PBE0@PBE gives monoclinic MoWO₆ (No. 6) a computed E_g (direct) of 4.568 eV. LDA predicts that the orthorhombic Ga₃PBi₂(100) surface (No. 44) (t_film = 8.5 Å) (remark: doubtful: it includes the strain energy of another functional's geometry) has a surface energy γ of 0.5 J/m2. PBEsol gives Cd_Mg in trigonal Mo₂MnMgN₄ (No. 164) (site fraction 1/4) a lattice parameter a of 2.869 Å, a cell length c of 10.71 Å, a mean distance between the dopant and its 6 nearest neighbours of 2.278 Å and a ΔV/V (per-atom volumes) of 1.947 %. r2SCAN predicts that a neutral O vacancy (next to 2 Nb) in Sr2NbTiO6 (P4/mmm) (30-atom cell, from the pure elements) has an E_form of 6.7 eV. HSE06 gives a sheet of SnAsSe3 an electron affinity (EA) of 4.3 eV. PBE predicts that tetragonal Zn₄BeSe₅ (No. 119) has an electron band mass of 0.12 m0. HSEsol predicts that the rhombohedral PtKCsCl₃Br₃(112̄0) surface (No. 160) (t_film = 11.2 Å) has a VBM depth below vacuum of 7.5 eV. LDA predicts that an isolated sheet of alpha-PtO₂ (No. 186) (2-layer) has a VBM depth below vacuum of 7.3 eV. PBE gives the trigonal AlGaP₂(112̄0) surface (No. 156) (t_film = 9.7 Å) a VBM depth below vacuum of 5.6 eV. PBEsol+D3(BJ) gives the monoclinic SnCuAg₂(010) surface (No. 11) (t_film = 9.3 Å) (remark: doubtful: it includes the strain energy of another functional's geometry) a surface energy γ of 1.5 J/m2. PBE predicts that the monoclinic Ni₃Pt(110) surface (No. 12) (t_film = 8.8 Å) has a work function φ of 5.1 eV. PBEsol predicts that rhombohedral Zn₄CdSe₃Te₂ (No. 160) has an atomic volume of 26 Å^3/atom. PBEsol gives Se_P in trigonal Al₂NP (No. 156) (11.1% Se-doped) a computed highest occupied to lowest unoccupied eigenvalue gap of 0.000 eV. PBEsol predicts that neutral Nb_Ta in tetragonal Ru₆NbTa (No. 123) (32 atoms per supercell) has a DOS within ~0.4 eV of E_F of 1.071 states/eV per atom. MACE-MPA-0 (machine-learned potential) gives the monoclinic Al₂Si₂O₇(001) surface (No. 15) (t_film = 8.8 Å) a surface energy γ of 1.3 J/m2. PET-OMat-S (machine-learned potential) gives orthorhombic TaVCaSrO₆ (No. 47) a maximum zone-centre phonon frequency ω_max of the modelled cell of 815.8 1/cm. revTPSS gives the (100) surface of In2GaAs2Sb (Imm2) (8.6 Å film) (remark: doubtful: it includes the strain energy of another functional's geometry) a surface energy γ of 0.5 J/m2. r2SCAN gives the orthorhombic BiSrO₂I(100) surface (No. 63) (t_film = 5.9 Å) a mean distance to the closest neighbouring atom of 2.449 Å, a vertical distance between the film's topmost and bottommost nuclei of 8.904 Å and a minimum atomic pair distance r_min of 2.065 Å. PBEsol predicts that rhombohedral Rb₇CsO₄ (No. 160) (remark: doubtful) has a hole effective mass m_h* harmonically averaged over directions of 4.453 m0. Experimentally, TiO2 (rutile, P42/mnm) has a mean surface energy of 2.2 J/m² (calorimetry). LDA predicts that the rutile TiO₂(001) surface (No. 136) (t_film = 4.4 Å) has a surface energy γ of 2.4 J/m2. PBEsol gives the ferroelectric TaLiO₃(112̄0) surface (t_film = 7.7 Å) a mean distance to the closest neighbouring atom of 1.903 Å, a vertical distance between the film's topmost and bottommost nuclei of 7.620 Å and a minimum atomic pair distance r_min of 1.793 Å. PET-OMAD-S (machine-learned potential) gives orthorhombic SnRb₂Br₃I₃ (No. 42) a formation energy of -1.2 eV per atom. SevenNet-l3i5 (machine-learned potential) gives neutral Oᵢ in rhombohedral GeSb₂Se₄ (No. 160) (28-atom simulation cell, with respect to the elemental phases) (remark: doubtful: it includes the strain energy of another functional's geometry) an E_form of -0.5 eV. r2SCAN gives hexagonal Li₅Na (No. 189) an atomic volume of 24 Å^3/atom. PBEsol gives V3Co (Pm-3n) a DOS within ~0.4 eV of E_F of 0.968 states/eV per atom. PBE predicts that F_O in a sheet of CaH₂O₂ (12.5% F-doped) (remark: doubtful) has a VBM depth below vacuum of 5.6 eV. RPBE gives the trigonal Pb₃S₂Se(101̄0) surface (No. 164) (t_film = 7.3 Å) an electron affinity (EA) of 4.0 eV. PBE gives monoclinic In₄AsP₃ (No. 8) a crystal density of 4.816 g/cm^3, a mean distance to the closest neighbouring atom of 2.586 Å, a lattice parameter a of 15.73 Å, a lattice parameter b of 4.237 Å, a cell length c of 7.336 Å and a cell angle beta (conventional cell) of 117.8 deg. Experiment gives Hf (P63/mmc) a volume of 22.35 Å³/atom (diffraction). r2SCAN gives hcp Hf (P63/mmc) an atomic volume of 22 Å^3/atom. PBEsol gives SnSSe (I41md) a lattice parameter a of 7.485 Å and a cell length c of 10.60 Å. HSE06@PBE predicts that rhombohedral AlLaH₆ (No. 166) has a computed VBM–CBM gap of 3.4 eV. PBE+D3(BJ) gives Sb2SSeI2 (Pmn21) a computed largest spacing between adjacent energy levels near the Fermi level of 1.425 eV and a computed highest occupied to lowest unoccupied eigenvalue gap of 1.425 eV.